Computed values

At the DFT-LDA level, Ru3Co (space group Imm2) (-3% uniaxial strain along [010]) shows a net magnetization of 0.09 μ_B/atom.
According to PBE+D3(BJ), body-centered tetragonal In has a DOS near EF (about ±0.2 eV) of 0.464 states/eV per atom and a mean Fermi velocity ⟨vF⟩ of 14.35 10⁵ m/s.
According to GFN1-xTB (tight binding), Ag₃Cl₂Br (space group Immm, #71) (remark: without LO-TO splitting) has a highest-frequency Γ mode without LO–TO splitting of 185 cm-1.
According to GGA-PBE, TiTa₂NbC₄ (space group Cm, #8) (remark: doubtful: it includes the strain energy of another functional's geometry) has a heat of formation of -0.73 eV per atom.
At the PET-OMat-S (machine-learned potential) level, SbGaPAs (space group Pmm2, #25) shows a heat of formation of 0.11 eV per atom.
At the GGA-PBEsol level, Li₃Ru₃PdO₈ (space group R-3m, #166) shows a heat of formation of -1.12 eV per atom.
At the MEAM (force field) level, MnFe₂Co (space group C2/m, #12) shows an atomic volume of 11.7 Å^3/atom.
At the GGA-PBEsol level, kesterite Cu₂ZnSnSe₄ (space group I-4, #82) (+1.5% equibiaxial strain in (001), other strain components zero) shows a strain energy Es of 4.376 meV/atom and an average in-plane normal stress (+ tensile, − compressive) of 2.000 GPa.
According to GGA-PBE, YCd₄PO₄ (space group P4/mmm, #123) (+2.4% equibiaxial strain in (001), other strain components zero) has a mean nearest-neighbor separation of 2.340 Å, a minimum first-shell distance around O of 2.226 Å and a maximum first-shell O–neighbour separation r_max of 2.386 Å.
At the WC level, Fe (space group Im-3m, #229) (initial structure: Fmmm) (remark: doubtful: it includes the strain energy of another functional's geometry) shows an energy relative to the body-centred cubic (bcc) structure of -4.10 meV/atom.
According to PET-OMat-S (machine-learned potential), OsRu₃Sb₈ (space group C2/m, #12) has a bulk modulus B0 of 118 GPa.
At the MS2 level, TaWMo₂P₄ (space group Pmm2, #25) ((001)-plane biaxial strain: +0.8%) shows a DOS near EF (about ±0.2 eV) of 0.374 states/eV per atom.
According to LDA (VWN), MnCoPtNi5 (space group Immm) has a net magnetization of 1.04 μ_B/atom.
According to GGA-PBEsol, geikielite (MgTiO3) (space group R-3) (at 3 GPa) has an atomic volume of 10.0 Å^3/atom. In the lab, MgTiO3 (R-3) at ambient pressure shows a volume of 10.25 Å³/atom (diffraction).
At the GGA-PBEsol level, ZrTiO4 (space group R-3m) shows a lattice parameter a of 3.508 Å, a lattice parameter c of 16.80 Å, a density of 5.649 g/cm³ and a mean nearest-neighbor separation of 2.088 Å. In the lab, ZrTiO4 (orthorhombic, Pbcn) shows a density of 5.06 g/cm³.
According to PET-OMat-S+D3(BJ) (machine-learned potential), InGa₄AlP₆ (space group R3, #146) has a heat of formation of -0.38 eV per atom.